DFT results

Q: What does r2SCAN give for vanadium dioxide(R)?
A: The atomic volume is 10 Å^3/atom.
In experiments on it, the volume is 9.77 Å³/atom (diffraction).